rhombohedral CrSb3(PO4)6 (space group R3) | HSE06 | calculated smallest direct gap 4.16 eV | calculated fundamental gap including spin–orbit effects 4.11 eV
triclinic SiO2 (space group P-1) | r2SCAN | calculated smallest direct gap 6.61 eV; vs observed: SiO2 (P42/mnm): optical gap = 8.75 eV (single crystal, 290 K, optical absorption threshold)
triclinic AgCd2ZnF8 (space group P-1) | HSE06 | calculated smallest direct gap 2.90 eV
monoclinic Mg3CrHf2N6 (space group C2/m) | HSE06 | calculated smallest direct gap 0.49 eV
triclinic C9H11CdClN6O (space group P-1) | HSE06 | calculated smallest direct gap 4.52 eV | calculated fundamental gap including spin–orbit effects 4.50 eV
orthorhombic LiFeBr3 (space group Ama2) | HSE06 | calculated smallest direct gap 3.91 eV
orthorhombic Na2UF6 (space group Immm) | HSE06 | calculated smallest direct gap 3.63 eV
Zn2(PO4)(OH) (space group Pnnm) | HSE06 | calculated smallest direct gap 5.43 eV | calculated fundamental gap including spin–orbit effects 5.16 eV
monoclinic Tl4GeS4 (space group Cc) | HSE06 | calculated smallest direct gap 2.50 eV | calculated fundamental gap including spin–orbit effects 2.11 eV | calculated SOC-corrected minimum direct gap 2.28 eV; vs observed: Tl4GeS4 (phase not stated): band gap = 2.1 eV
triclinic SnW3(PO4)6 (space group P1) | HSE06 | calculated smallest direct gap 1.26 eV
triclinic C10H9ClN2O6 (space group P-1) | r2SCAN+rVV10 | calculated smallest direct gap 3.01 eV
(NH4)2MoF6 (space group P-3m1) | HSE06 | calculated smallest direct gap 2.20 eV
orthorhombic Sr3PtP2 (space group Pnma) | r2SCAN+rVV10 | calculated smallest direct gap 0.25 eV | calculated fundamental gap including spin–orbit effects 0.24 eV
monoclinic TlPmGeS4 (space group P2_1/m) | HSE06 (remark: 4f levels left out) | calculated smallest direct gap 2.98 eV | calculated fundamental gap including spin–orbit effects 2.82 eV | calculated SOC-corrected minimum direct gap 2.92 eV
triclinic C8H8N8O7 (space group P-1) | HSE06 | calculated smallest direct gap 3.02 eV | calculated fundamental gap including spin–orbit effects 3.02 eV
YBi2NpO8 (space group Cmmm) | HSE06 | calculated smallest direct gap 1.63 eV | calculated fundamental gap including spin–orbit effects 1.41 eV | calculated SOC-corrected minimum direct gap 1.47 eV
monoclinic Na2BiSnBr8 (space group P2/m) | r2SCAN+rVV10 | calculated smallest direct gap 0.36 eV | calculated fundamental gap including spin–orbit effects 0.28 eV
monoclinic Y2TeO6 (space group P2_1/c) | HSE06 | calculated smallest direct gap 5.46 eV | calculated fundamental gap including spin–orbit effects 5.47 eV | calculated SOC-corrected minimum direct gap 5.47 eV
monoclinic Cs2Pb2TeS2 (space group C2/m) | r2SCAN+rVV10 | calculated smallest direct gap 1.41 eV | calculated fundamental gap including spin–orbit effects 0.91 eV
orthorhombic Fe2AlO2(BO3) (space group Pbam) | HSE06 | calculated smallest direct gap 2.88 eV
Ga2TeS2 (space group Cc) | HSE06 | calculated smallest direct gap 2.53 eV | calculated fundamental gap including spin–orbit effects 2.37 eV | calculated SOC-corrected minimum direct gap 2.37 eV
monoclinic CoCl2·4H2O (space group P2_1/c) | HSE06 | calculated smallest direct gap 4.89 eV
monoclinic Na2FeAtO6 (space group P2_1/c) | HSE06 | calculated smallest direct gap 1.34 eV | calculated fundamental gap including spin–orbit effects 1.36 eV
C12H11ClN4O4 (space group P-1) | HSE06 | calculated smallest direct gap 2.82 eV | calculated fundamental gap including spin–orbit effects 2.79 eV